{"compound": "intermetallic Mn6Co5Ga", "space_group": "Cmmm", "method": "PET-OMat-S (machine-learned potential)", "enthalpy of formation [eV per atom]": -0.09}
{"compound": "intermetallic Ta2CoNi5Al4", "space_group": "I4/mmm", "method": "MACE-MPA-0 (machine-learned potential)", "enthalpy of formation [eV per atom]": -0.50}
{"compound": "Cd3Pb4S5Te2", "space_group": "Cm", "method": "LDA", "remark": "doubtful: it includes the strain energy of another functional's geometry", "enthalpy of formation [eV per atom]": -0.47}
{"compound": "Ga2AlNAs2", "space_group": "Cm", "method": "mBEEF", "remark": "doubtful: it includes the strain energy of another functional's geometry", "enthalpy of formation [eV per atom]": -0.44}
{"compound": "LiNaC2N2", "space_group": "Pmc2_1", "method": "LDA", "remark": "doubtful: it includes the strain energy of another functional's geometry", "enthalpy of formation [eV per atom]": -0.16}
{"compound": "calcium mercury arsenide (Ca3Hg2As4)", "space_group": "C2/m", "method": "PET-OMAD-S (machine-learned potential)", "enthalpy of formation [eV per atom]": -0.75}
{"compound": "tantalum niobium carbide (TaNb2C3)", "space_group": "P4/nmm", "method": "HSE06", "remark": "doubtful: it includes the strain energy of another functional's geometry", "enthalpy of formation [eV per atom]": -0.71}
{"compound": "intermetallic Au2CuSn4", "space_group": "C2/m", "method": "PET-OMAD-S (machine-learned potential)", "enthalpy of formation [eV per atom]": -0.13}
{"compound": "As2OS2", "space_group": "C2/m", "method": "rev-vdW-DF2", "enthalpy of formation [eV per atom]": -0.53}
{"compound": "hafnium indium carbide (Hf2InC)", "space_group": "R3m", "method": "vdW-DF", "remark": "doubtful: it includes the strain energy of another functional's geometry", "enthalpy of formation [eV per atom]": -0.69}
{"compound": "magnesium zinc oxide (MgZn4O5)", "space_group": "R3m", "method": "BEEF-vdW", "enthalpy of formation [eV per atom]": -1.74}
{"compound": "BeZn2Hg2Te5", "space_group": "P1", "method": "rSCAN", "remark": "doubtful: it includes the strain energy of another functional's geometry", "enthalpy of formation [eV per atom]": -0.38}
{"compound": "Nb4Te3SeS4", "space_group": "Pm", "method": "SCAN+rVV10", "remark": "doubtful: it includes the strain energy of another functional's geometry", "enthalpy of formation [eV per atom]": -0.87}
{"compound": "scandium aluminum nitride (Sc4Al3N7)", "space_group": "R3m", "method": "PBEsol", "enthalpy of formation [eV per atom]": -1.69}
{"compound": "HfSn2S5Se", "space_group": "Cm", "method": "r2SCAN+rVV10", "remark": "doubtful: it includes the strain energy of another functional's geometry", "enthalpy of formation [eV per atom]": -0.96}
{"compound": "Rh3Ni", "space_group": "Pm-3m", "method": "HSE06", "remark": "doubtful: it includes the strain energy of another functional's geometry", "enthalpy of formation [eV per atom]": -0.04}
{"compound": "iridium rhodium germanide (IrRhGe4)", "space_group": "I4_1/amd", "method": "PBEsol", "enthalpy of formation [eV per atom]": -0.30}
{"compound": "intermetallic ZrIn2", "space_group": "I4_1/amd", "experiment": "formation enthalpy -114.6 kJ/mol, or -0.3959 eV/atom (298 K, drop solution calorimetry in liquid aluminium)", "method": "LDA", "remark": "doubtful: it includes the strain energy of another functional's geometry", "enthalpy of formation [eV per atom]": -0.38}
{"compound": "MoRu", "space_group": "C2", "method": "PET-OMat-S (machine-learned potential)", "enthalpy of formation [eV per atom]": 0.08}
{"compound": "hafnium zirconium niobium nitride (Hf2ZrNbN4)", "space_group": "R-3m", "method": "r2SCAN+D3(BJ)", "enthalpy of formation [eV per atom]": -1.79}
{"compound": "intermetallic La2Y2PtCu3", "space_group": "Pmm2", "method": "MACE-MPA-0 (machine-learned potential)", "enthalpy of formation [eV per atom]": -0.47}
{"compound": "Zn3MgHg2SSe5", "space_group": "Cm", "method": "r²SCAN", "enthalpy of formation [eV per atom]": -0.74}
{"compound": "hafnium palladium germanide (Hf2PdGe2)", "space_group": "P4/mbm", "method": "PBEsol", "enthalpy of formation [eV per atom]": -0.75}
{"compound": "La3Ni4Si2", "space_group": "C2/m", "method": "HSE06", "remark": "doubtful: it includes the strain energy of another functional's geometry", "enthalpy of formation [eV per atom]": -0.60}